DFT results

Bi3S3O2 (space group I4/mmm, #139) was studied in r²SCAN+D3(BJ), where its volume equals 20.5 Å³ per atom. Experimentally, it has a volume of 20.31 Å³/atom (diffraction). CuAgAl2Te4 (space group P1) was studied in PET-MAD-S 1.6 (machine-learned potential), where its volume equals 29.2 Å³ per atom.